With MS-PBEl, we obtain for 1T-TiS2 (space group P-3m1) (under +1.2% shear between [1-100] and [11-20]) (remark: doubtful: the gap is so narrow that the bands may be crossed or inverted) a calculated direct band gap of 0.637 eV.
Calculations on RbLiTe (space group P4/nmm) with EV93 yield a calculated direct band gap of 2.974 eV.
With DFT (LDA), we obtain for NaGaS2 (space group P-3m1) a calculated direct band gap of 1.878 eV.
Calculations on Hf2CN4 (space group P-3m1) with DFT-HSE06 yield a calculated direct band gap of 3.860 eV.
Calculations on Ga5PAs4 (space group Imm2) with DFT-HSE06 yield a calculated direct band gap of 1.628 eV. In experiments on GaP0.2As0.8 (alloy, F-43m), the band gap is 1.67 eV (polycrystal, 1e+17 carriers per cm³, 300 K, direct, electroreflectance).
Calculations on HgCd3Te4 (space group Amm2) with DD-RSH-CAM yield a calculated direct band gap of 1.138 eV. In the lab, Cd0.75Hg0.25Te (alloy, F-43m) shows an optical gap of 1.03 eV (film, electrodeposited, annealed at 300 C, optical absorption).
With r²SCAN0, we obtain for Cd2Si2PSbAs2 (space group C2) a calculated direct band gap of 2.134 eV.
Calculations on Ag2MgI4 (space group P-42m) with DFT-PBEsol yield a calculated direct band gap of 2.167 eV.
With HISS, we obtain for Na3Ba2CaP2Sb (space group Amm2) a calculated direct band gap of 1.798 eV.
With HISS, we obtain for SnPb3S3Se (space group R3m) a calculated direct band gap of 0.628 eV.
With MS-PBEl, we obtain for SrSn3Te3Se (space group Amm2) (remark: doubtful: the gap is so narrow that the bands may be crossed or inverted) a calculated direct band gap of 0.145 eV.
With HSE12s, we obtain for MgHgF4 (space group P4/mmm) a calculated direct band gap of 4.717 eV and a median ħω of optical transitions of 14.33 eV.
Calculations on NaLi2Sb (space group R3m) with DFT-r2SCAN yield a calculated direct band gap of 1.040 eV.
Calculations on CuC2NH2Br (space group P-1) (+2.4% (010) biaxial strain, out-of-plane dimension fixed) with HSE06+D3(BJ) yield a calculated direct band gap of 2.473 eV.
Calculations on Cs2PbBr6 (space group Fm-3m) with DFT-HSE06 yield a calculated direct band gap of 1.576 eV.
With GW (G0W0@HSE06), we obtain for gamma-Ge3N4 (space group Fd-3m) (ε_[001] = +1%, uniaxial) a calculated direct band gap of 3.579 eV.
Calculations on Na2InGaH4 (space group Amm2) (+0.8% uniaxial strain along [001]) with GW (G0W0@r²SCAN) yield a calculated direct band gap of 2.005 eV.
With DD-RSH-CAM, we obtain for Pb2CdS3 (space group Immm) (+4.5% (001) biaxial strain, out-of-plane dimension fixed) a calculated direct band gap of 1.767 eV.
With HISS, we obtain for Rb2TeO3 (space group P321) (+1.5% (0001) biaxial strain, out-of-plane dimension fixed) a calculated direct band gap of 5.510 eV, an energy relative to the unstrained structure of 1.974 meV per atom and a direction-averaged in-plane stress σ_ip (positive for tension) of 0.884 GPa.
Calculations on Al4NP2As (space group P-4m2) with DFT (LDA) yield a calculated direct band gap of 0.858 eV.
Calculations on Sn3GeSi6 (space group R3m) (under +3.38% shear between [0001] and [11-20]) with DFT-r2SCAN (remark: doubtful: the gap is so narrow that the bands may be crossed or inverted) yield a calculated direct band gap of 0.080 eV.
With GW (G0W0@r²SCAN), we obtain for scheelite-type ScVO4 (space group I41/a) (+1.5% biaxial strain in the (001) plane) a calculated direct band gap of 4.040 eV. In the lab, unstrained ScVO4 (I41/amd) shows an optical gap of 3.49 eV (77 K, lowest band of the luminescence excitation spectrum).
With rVV10, we obtain for SbNS2Cl6 (space group Immm) (under 1 GPa pressure) a calculated direct band gap of 0.825 eV.
Calculations on monoclinic AgCNS (under +4.5% shear between [010] and [100]) with optB86b-vdW (remark: doubtful: it relaxed to a cell whose proportions differ from the given one's by over 8%) yield a calculated direct band gap of 2.518 eV.
Calculations on SrAl2B2O7 (space group R32) with DFT (LDA) yield a calculated direct band gap of 4.603 eV.
With CAM-B3LYP, we obtain for AgIn2PSe2 (space group I-4m2) (+1% (001) biaxial strain, out-of-plane dimension fixed) a calculated direct band gap of 3.357 eV.
With DFT-r2SCAN, we obtain for Al2PAs (space group P3m1) (+1.2% biaxial strain in the (0001) plane) a calculated direct band gap of 2.280 eV.
With HSEsol, we obtain for Ga5AlSb6 (space group P31m) a calculated direct band gap of 0.667 eV.
With DFT-HSE06, we obtain for Ge3Si5 (space group R3m) a calculated direct band gap of 1.513 eV.
With DD-RSH-CAM, we obtain for CsPbCl3 (space group R-3c) a calculated direct band gap of 3.946 eV.
Calculations on Sn3CdSSe3 (space group R3m) with MS1 yield a calculated direct band gap of 0.476 eV.
Calculations on KNaTeBr4Cl2 (space group C2) with DFT-HSE06 yield a calculated direct band gap of 3.461 eV.